formula  experiment  method  average volume per atom [Å³/atom]
fcc Ag  volume = 17.06 Å³/atom (diffraction)  GFN1-xTB (tight binding)  18.9